First-principles data

When GeNBr (Pca21) is calculated with HSE, the net magnetic moment is 0.00 μB/atom.
We ran r2SCAN+rVV10 on InTe2 (P-3m1) and found that its net magnetic moment is 0.00 μB/atom.
We ran r²SCAN on monoclinic AgCsF₅ (P2₁) and found that its volume is 18.3 Å³/atom.
When monoclinic NbLaBa₂O₆ (C2/m) is calculated with GGA-PBE, the volume is 16.4 Å³/atom. In experiments on it, the volume is 16.10 Å³/atom (diffraction).
When orthorhombic cobalt phosphosulphide (Pmn2₁) is calculated with r²SCAN, the bulk modulus is 158 GPa.
When Ta5NiGaP (Fmmm) (no spin) is calculated with r²SCAN, the computed band gap is 0.00 eV.
When cubic CuNa₂Sb (F-43m) is calculated with HSE, the net magnetic moment is 0.00 μB/atom.
When RbFePdF6 (I-4) is calculated with r2SCAN+U, the largest atomic moment is 3.98 μB, the magnetisation is 0.00 T and the lead of parallel spins over the best other order is -4 meV per magnetic atom.
We ran HSE on orthorhombic CoMoO₅P (Imma) and found that its band gap by HSE06 is 2.78 eV.
When cubic TaPbO₃ (Fd-3m) is calculated with GGA-PBE, the computed band gap is 0.00 eV.
We ran DFT-LDA on B2 cobalt monoaluminide and found that its repulsion by spin fluctuations μₛ is 0.30.
When tetragonal MoAgF₆ (P4₂/mcm) is calculated with r2SCAN+U, the volume is 14.3 Å³/atom.
When orthorhombic Fe₂MgAg₂S₅ (Cmc2₁) is calculated with r²SCAN, the density is 4.01 g/cm³, the energy above competing phases is 31 meV/atom and the cohesive energy is 3.81 eV/atom.
We ran PBE0 on monoclinic CuMn₂Sn₂O₁₀H₄ (P2₁/c) and found that its computed least direct gap is 4.07 eV and its density is 5.47 g/cm³.
We ran HSE on trigonal manganese(II) antimonate (P-31m) and found that its computed least direct gap is 2.87 eV. Experimentally, MnSb2O6 (P321) has a band gap of 1.78 eV (nanostructure, photoacoustic spectroscopy).
When trigonal Ga₂SrGe₂ (P-3m1) is calculated with r²SCAN, the formation energy is -0.39 eV/atom.
When trigonal aluminum fluoride oxide (P-3) (no spin) is calculated with r2SCAN+rVV10, the formation energy is -3.54 eV/atom.
We ran r2SCAN+rVV10 on Cu2AlBS4 (I-4) and found that its density is 3.80 g/cm³, its energy above competing phases is 12 meV/atom and its cohesive energy is 4.53 eV/atom.
When cubic Mn₂KF₆ (Fm-3m) is calculated with r2SCAN+U, the density is 3.36 g/cm³ and the states at Fermi level is 0.11 per eV per atom.
We ran r2SCAN+U on monoclinic W₉Fe₂Cs₃O₃₀ (Cm) and found that its density is 6.53 g/cm³ and its energy above competing phases is 49 meV/atom.
We ran HSE on tetragonal PaRbS₃ (I4/mcm) and found that its computed band gap is 2.11 eV.
When florenskyite (FeTiP) is calculated with r2SCAN+rVV10, the formation energy is -1.00 eV/atom.
We ran r²SCAN on Mn6Fe3Ga (I41md) (remark: the magnetic order is undecided) and found that its net magnetic moment is 0.66 μB/atom.
We ran r²SCAN on trigonal AuCuRb₂C₄ (P-3m1) and found that its computed least direct gap is 2.44 eV.
We ran r²SCAN on rhombohedral strontium sulphite (R3m) and found that its computed least direct gap is 4.07 eV.
When ZnAl2S4 (Fd-3m) is calculated with DD-RSH-CAM with spin-orbit coupling, the computed excess of the least direct gap over the band gap by DD-RSH-CAM is 0.00 eV.
When BaSiB2O6 (P21/c) is calculated with r²SCAN, the electronic permittivity by r2SCAN is 2.86.
When orthorhombic CrCaSiO₄ (F222) is calculated with r2SCAN+rVV10, the formation energy is -2.81 eV/atom.
We ran r2SCANh on LiAgFeF6 (P42nm) and found that its computed band gap is 1.64 eV.
When monoclinic Cu₇TlSe₄ (Cm) is calculated with r²SCAN, the computed band gap is 0.18 eV.
When β-cuprous thiocyanate (P6₃mc) is calculated with GGA-PBE, the formation energy is 0.17 eV/atom.
We ran r2SCAN+rVV10 on monoclinic Cd₂SrTeO₆ (Pc) and found that its formation energy is -1.79 eV/atom.